First-principles data

| crystal | symmetry | case | functional | remark | result | observed |
|---|---|---|---|---|---|---|
| Ge$_{5}$C$_{3}$ | P3m1, #156 | - | RPBE | doubtful: it includes the strain energy of another functional's geometry | formation enthalpy 0.57 eV per atom | - |
| MoTiSTe3 | P3m1 | - | PBE+D3(BJ) | - | crystal density 6.739 g/cc; average nearest-neighbour interatomic distance 2.623 Å; cell length a 3.493 Å; mean distance d$_{avg}$ of the 3 nearest atoms from the Ti site 2.406 Å | - |
| SrCaTi2O6 | Cmmm | - | r²SCAN+D3(BJ)-ATM | - | effective mass of electrons 0.61 mₑ | - |
| GeSc2Se2Te2 | Imm2 | -2% biaxial strain in the (001) plane | LDA | - | cell length a 5.426 Å; b lattice parameter 5.519 Å; c-axis lattice parameter 11.07 Å; crystal density 5.768 g/cc; average nearest-neighbour interatomic distance 2.661 Å; shortest Te nearest-neighbour distance 2.719 Å | - |
| Ta$_{2}$N$_{2}$PF | Pc, #7 | - | PBEsol | - | N(E) within ~0.4 eV of E$_{F}$ 0.290 states/eV per atom | - |
| LaFe$_{4}$P$_{12}$ | Im$\bar{3}$, #204 | - | PBEsol | - | calculated band gap 0.00 eV | band gap 0 eV (a metal, no gap) |
| FeMnF4 | Cmmm | - | SevenNet-0 (machine-learned potential) | - | incompressibility 80 GPa | - |
| GeSi$_{11}$ | Pmm2, #25 | +1% axial strain in the [010] direction | GFN1-xTB (tight binding) | - | lowest zone-center optical phonon frequency (negative if imaginary) 79.96 cm^-1 | - |
| Au$_{2}$HgPb | P$\bar{6}$m2, #187 | P = 0.5 GPa | rSCAN | - | N(E) within ~0.4 eV of E$_{F}$ 0.339 states/eV per atom | - |
| FeC$_{2}$N$_{2}$S$_{2}$ | P$\bar{1}$, #2 | under biaxial strain of +1.6% in the (001) plane | rVV10 | - | magnetic moment per atom 0.00 μ_B/atom | - |
| TaMnGa$_{2}$ | Cmmm, #65 | - | r2SCAN | - | magnetic moment per atom 0.79 μ_B/atom | - |
| Lu$_{2}$GeSiO$_{7}$ | Pm, #6 | - | SevenNet-0 (machine-learned potential) | without LO-TO splitting | highest optical phonon frequency at Γ 964 cm^-1 | - |
| CuH$_{4}$CoO$_{4}$ | P$\bar{1}$, #2 | +0.8% axial strain in the [100] direction | rVV10 | - | volume 8.3 A^3/atom | - |
| ZrSiO4 | P2/c | at 8 GPa | PBEsol | - | volume 10.7 A^3/atom | ZrSiO4 (I41/amd) at ambient pressure: volume 10.86 Å³/atom (diffraction) |
| ZnSnO$_{2}$ | Pm, #6 | - | PBEsol | - | calculated direct gap E$_{g}$,dir 1.289 eV | - |
| Hf$_{2}$Pd | I4/mmm, #139 | - | PET-OMat-S (machine-learned potential) | - | formation enthalpy -0.53 eV per atom | - |